First-principles data

With DFT-PBE, we obtain for orthorhombic ordered Co2Hf0.5Zr0.5Si1.5Ge0.5 (Amm2, orthorhombic) a volume of 13.9 Å³/atom. With DFT-r2SCAN, we obtain for trigonal ordered Mg0.5Zn0.5Se (P3m1, trigonal) a volume of 24.5 Å³/atom. As measured, Ge (Fd-3m) has a volume of 22.63 Å³/atom (298 K, diffraction). Calculations on Ge-I with GFN1-xTB (tight binding) yield a volume of 24.4 Å³/atom. Calculations on trigonal PtCrSb2 (P-3m1, trigonal) with DFT-PBEsol yield a volume of 20.1 Å³/atom. With DFT-PBEsol, we obtain for cubic SnZn3Hf4O12 (Im-3, cubic) a volume of 11.8 Å³/atom. With revPBE, we obtain for monoclinic ordered LiTa0.5Nb0.5O3 (C2, monoclinic) a volume of 12.9 Å³/atom. Calculations on rhombohedral ordered Ga0.5Al0.5P (R3m, rhombohedral) with DFT-PBE yield a volume of 20.9 Å³/atom. Calculations on SnGe2SeTe2 (P3m1) with DFT-r2SCAN yield a volume of 28.2 Å³/atom. Calculations on orthorhombic ordered Sn0.5Si0.5O2 (C2221, orthorhombic) with MACE-MPA-0 (machine-learned potential) yield a volume of 17.9 Å³/atom. Calculations on orthorhombic SnSi2O6 (C222, orthorhombic) with DFT-PBE yield a volume of 16.5 Å³/atom. Calculations on trigonal ScGe2SbSe5 (P3m1, trigonal) with rev-vdW-DF2 yield a volume of 24.1 Å³/atom. Calculations on CaCu5-type LaCu5 (P6/mmm, hexagonal) with optB86b-vdW yield a volume of 15.6 Å³/atom. Calculations on monoclinic ordered TiSi0.5Ge0.5 (C2/m, monoclinic) with DFT (LDA) yield a volume of 14.5 Å³/atom. Calculations on WMoO6 (Pmn21) with r2SCAN+rVV10 yield a volume of 12.3 Å³/atom. Calculations on monoclinic Fe2Ni3 (C2/m, monoclinic) with MACE-MPA-0 (machine-learned potential) yield a volume of 11.3 Å³/atom. Experimentally, La (Fm-3m) has a volume of 37.30 Å³/atom (diffraction). Calculations on beta-La with DFT-r2SCAN yield a volume of 36.8 Å³/atom. With PET-OMat-S (machine-learned potential), we obtain for monoclinic MoCrSi2 (P21, monoclinic) a volume of 13.4 Å³/atom. With PBE+D3(BJ), we obtain for HfZr2Se6 (R-3) a volume of 24.3 Å³/atom. Calculations on monoclinic ordered Si0.75Ge0.25O2 (P2, monoclinic) with DFT-PBEsol yield a volume of 8.1 Å³/atom. With DFT-PBEsol, we obtain for Co2Sb (P4/nmm) a volume of 13.8 Å³/atom. Calculations on cubic FeW (Pm-3m, cubic) with EAM (force field) yield a volume of 13.5 Å³/atom. Calculations on GeSn2SiO8 (Pmmm) with DFT-PBE yield a volume of 10.7 Å³/atom. Calculations on orthorhombic YNiRh4 (Cmmm, orthorhombic) with SevenNet-l3i5 (machine-learned potential) yield a volume of 16.6 Å³/atom. With MACE-MPA-0 (machine-learned potential), we obtain for Bi2O2S (I4/mmm) a volume of 17.9 Å³/atom.